Q: What does MACE-MPA-0 (machine-learned potential) give for ordered K0.5Na0.5GaTe2 [I422] (+2% strain along the [110] axis, no transverse cell relaxation)?
A: The energy relative to the unstrained cell is 1.109 meV/atom and the uniaxial stress, positive in tension is 0.542 GPa.

Q: What does PBE give for ZnNaHCl2 [Pmmm] (remark: doubtful)?
A: The mean electron mass is 0.79 electron masses.

Q: What does PBE+D3(BJ) give for TaAsCl [R3m] (under 0.5 GPa)?
A: The change in volume is -1.034 %.

Q: What does PBE give for B6N5P [R3] (-2.4% biaxial strain in the (0001) plane)?
A: The mean electron mass is 0.41 electron masses.

Task: estimate the PW91 result for hexagonal diamond Si [P63/mmc] (+1% uniaxial strain along [1-100]).
Answer: volume 20.6 Å³ per atom
As measured, unstrained Si (Fd-3m) has a volume of 20.02 Å³/atom (298 K, diffraction).

Q: What does r2SCAN give for LiAg2F6 [P321]?
A: The density of states within about 0.2 eV of the Fermi level is 0.436 states/eV per atom.

Task: estimate the PBE result for anatase hafnium oxide.
Answer: bulk modulus 179 GPa
Experimentally, HfO2 (PbCl2 type, Pnma) has a bulk modulus of 340 GPa.

Q: What does PET-OMat-S (machine-learned potential) give for Mg17La2 [R-3m]?
A: The energy of formation is -0.07 eV per atom.

Task: estimate the PBEsol result for hcp titanium.
Answer: lattice constant a 2.897 Å, lattice constant c 4.578 Å, density 4.779 g/cm³, mean distance to the nearest neighbour 2.835 Å, shortest distance from Ti to its first shell of neighbours 2.835 Å and longest distance from Ti to its first shell of neighbours 2.897 Å
In experiments on it, a = 2.95, c = 4.684 Å (hcp, 298 K, average of several determinations) and the density is 4.5 g/cm³ (298 K).

Q: What does LDA give for hafnium germanate [I-4m2] (in the HfTiO4 lattice)?
A: The calculated smallest direct gap is 3.352 eV.

Task: estimate the PET-MAD-S 1.6 (machine-learned potential) result for Ni2PI [Cm] (+3.6% (001) biaxial strain).
Answer: energy relative to the unstrained cell 28.70 meV/atom and mean in-plane stress, positive in tension 7.048 GPa

Q: What does EAM (force field) give for WTi [Cmmm] (uniaxially strained by +3% along [010])?
A: The energy relative to the unstrained cell is 11.25 meV/atom and the uniaxial stress, positive in tension is 7.112 GPa.